HgGa2S4 (mercury gallium sulfide) (No. 40) by r²SCAN => calculated band gap 1.1 eV [measured: HgGa2S4 (I-4): band gap 2.79 eV]
ordered Li0.5Na1.5O (No. 166) by PBEsol => volume 18 Å³/atom
YC2 (yttrium dicarbide) (No. 191) by PW91 => density of states within about 0.2 eV of the Fermi level 0.457 states/eV per atom
F2LuSe2Y (No. 166), -0.8% biaxial strain in the (0001) plane by r²SCAN+D3(BJ) => electron effective mass 0.50 m_e
InBSb2 (R3m) by PET-OMat-S (machine-learned potential) => formation energy 0.4 eV/atom
FeB (iron monoboride) (No. 141) by PBE => magnetic moment 0.7 μB/atom [measured: FeB (Pnma): saturation moment per atom 0.56 μB (extrapolated to 0 K)]
WMoS4 (P-6m2), +3.6% shear strain between [1-100] and [0001] by B3LYP => calculated smallest direct gap 2.553 eV [measured: unstrained WMoS4 (alloy, P63/mmc): smallest direct gap 1.92 eV (80 K, reflectance)]
N3NbTiZr (No. 107), +0.5% biaxial strain in the (001) plane by LDA => density of states within about 0.2 eV of the Fermi level 0.440 states/eV per atom
ZrTiSe4 (P-4m2) by r²SCAN => formation energy -1.1 eV/atom
GeSe (germanium(II) selenide), freestanding sheet, +2.25% uniaxial strain along a shortest lattice vector by PBEsol => calculated band gap 0.9 eV
Ba2AlTaO6 (barium aluminum tantalate) (No. 123) by HSE06@PBE => calculated band gap 2.8 eV
MgZnSn2O6 (R3), +0.75% biaxial strain in the (0001) plane by PBEsol => lattice constant a 5.329 Å, lattice constant c 14.01 Å, density 6.118 g/cm³, mean distance to the nearest neighbour 2.042 Å, shortest distance from Sn to its first shell of neighbours 2.039 Å, longest distance from Sn to its first shell of neighbours 2.151 Å
Al2BGaN4 (No. 6) by PBEsol => calculated band gap 3.7 eV
NiCu2Al (P2/m), -1% biaxial strain in the (001) plane by PBE => density of states within about 0.2 eV of the Fermi level 0.446 states/eV per atom, mean Fermi velocity 5.406 10⁵ m/s, energy relative to the unstrained cell 2.624 meV/atom
ordered RuGe0.5Si0.5 (No. 31), -1% biaxial strain in the (001) plane by PBEsol => density of states within about 0.2 eV of the Fermi level 0.710 states/eV per atom, energy relative to the unstrained cell 3.303 meV/atom, mean in-plane stress, positive in tension -3.659 GPa
ordered MoSe0.5S1.5, freestanding sheet, +1.2% uniaxial strain along a shortest lattice vector by PBE => energy relative to the unstrained cell 1.384 meV/atom, uniaxial stress, positive in tension 1.349 N/m
IrNiRu2Si8 (No. 160), at 20 GPa by PBE => density of states within about 0.4 eV of the Fermi level 0.328 states/eV per atom
2H-CuInO2 (P63/mmc), +3.6% shear strain between [11-20] and [0001] by PBE (remark: without LO-TO splitting) => highest zone-center phonon 675 cm-1 [measured: unstrained CuInO2 (3-layer polytype, R-3m): highest zone-centre phonon 678 cm⁻¹ (powder, Raman)]
CdClHgSb (No. 156), at 0.5 GPa by PET-OMAD-S (machine-learned potential) => volume 33 Å³/atom
Co3Cs4F12Mg (No. 229) by r²SCAN => magnetic moment 0.5 μB/atom
GaHf5Sn3 (No. 193), -1.5% uniaxial strain along [1-100], other dimensions held by MACE-MPA-0 (machine-learned potential) => energy relative to the unstrained cell 3.678 meV/atom, uniaxial stress, positive in tension -3.859 GPa
MgO3Zn2 (No. 8), +3.6% biaxial strain in the (100) plane, other dimensions held by rigid-ion Morse (force field) => energy relative to the unstrained cell 27.35 meV/atom, mean in-plane stress, positive in tension 9.499 GPa
CdHgSTe (No. 160), -3% biaxial strain in the (0001) plane by Stillinger-Weber (force field) => lowest optical phonon at the zone centre (negative if imaginary) 55.67 cm⁻¹
Ba2O6ScTa (No. 38) by PBE => calculated band gap 1.6 eV [measured: Ba2O6ScTa (Fm-3m): band gap 4.66 eV (powder, diffuse reflectance)]